Calculated properties

[r2SCAN meta-GGA] KZn₂Sb₂ in I4/mmm: formation enthalpy = -0.33 eV/atom
[r2SCAN+rVV10] Cs₂NiI₄ in P4/mmm: formation enthalpy = -1.02 eV/atom
[r2SCAN+rVV10] Ba₂SnI₆ in P3̄: formation enthalpy = -1.56 eV/atom
[DFT (PBE)] SnTaSe₂ in P6̄m2: formation enthalpy = -0.63 eV/atom
[HSE06+D3] CaSeO₄ in I4₁/a: formation enthalpy = -1.79 eV/atom; vs expt.: CaSeO4 (phase not stated): formation enthalpy = -265.25 kcal/mol (298 K)
[r2SCAN meta-GGA] PdCu₃Zn₄ in Im3̄m: formation enthalpy = -0.21 eV/atom
[HSE06 hybrid DFT] LiHF2 in Pnnm: formation enthalpy = -2.39 eV/atom; vs expt.: LiHF2 (R-3m): formation enthalpy = -945.3 kJ/mol (298 K)
[r2SCAN meta-GGA] SrPt₃Be₂ in P6/mmm: formation enthalpy = -0.90 eV/atom
[DFT-LDA] NaYRuH₆ in F4̄3m: formation enthalpy = -0.66 eV/atom
[r2SCAN meta-GGA] SrAu₂Ga₅ in P4mm: formation enthalpy = -0.46 eV/atom
[r2SCAN+rVV10] Re₃Se₄Cl in P1̄: formation enthalpy = -0.57 eV/atom
[r2SCAN meta-GGA] SrZnOS in P63mc: formation enthalpy = -2.05 eV/atom
[r2SCAN meta-GGA] AgInGeS₄ in I4̄: formation enthalpy = -0.51 eV/atom
[r2SCAN meta-GGA] TiPN₃ in Cc: formation enthalpy = -0.96 eV/atom
[HSE06 hybrid DFT] wurtzite TlP: formation enthalpy = 0.16 eV/atom
[r2SCAN+D4] Cd₃Ti₄S₈Cl₆ in P3̄: formation enthalpy = -1.47 eV/atom
[r2SCAN+rVV10] NbMoO₅Br in Cm: formation enthalpy = -2.19 eV/atom
[r2SCAN meta-GGA] Zr2GaSb3 in P-4m2: formation enthalpy = -0.66 eV/atom
[r2SCAN meta-GGA] CuAlSi₂P₄ in Pmn2₁: formation enthalpy = -0.38 eV/atom
[r2SCAN meta-GGA] La3Al2Ge2 in Immm: formation enthalpy = -0.81 eV/atom
[r2SCAN+rVV10] Ba₅Si₃ in I4/mcm: formation enthalpy = -0.47 eV/atom; vs expt.: Ba5Si3 (P4/ncc): formation enthalpy = -339.2 kJ/mol (powder, Knudsen effusion vapour pressures)
[r2SCAN+rVV10] Li₄Ir₂PdPt₂ in R3̄m: formation enthalpy = -0.33 eV/atom
[r2SCAN+rVV10] Cs₂AuP in Cmcm: formation enthalpy = -0.59 eV/atom
[r2SCAN meta-GGA] Rb₂WO₃(TeO₃) in R3m: formation enthalpy = -1.91 eV/atom
[r2SCAN meta-GGA] ThUC₂ in R3̄m: formation enthalpy = -0.36 eV/atom
[r2SCAN meta-GGA] LaZnAsO in R3̄m: formation enthalpy = -2.06 eV/atom
[r2SCAN meta-GGA] Cs₂CaSnO₄ in P2₁/m: formation enthalpy = -2.09 eV/atom
[r2SCAN meta-GGA] Cu₂PdWTe₄ in P4̄2m, no spin: formation enthalpy = 0.02 eV/atom
[r2SCAN meta-GGA] YTeSe in P4/nmm: formation enthalpy = -1.54 eV/atom
[r2SCAN meta-GGA] Li2Hg2Al in R-3m: formation enthalpy = -0.25 eV/atom
[r2SCAN meta-GGA] Na3Y(BO3)2 in P212121: formation enthalpy = -2.69 eV/atom
[r2SCAN meta-GGA] DyCo₃B₂ in P6/mmm: formation enthalpy = -0.43 eV/atom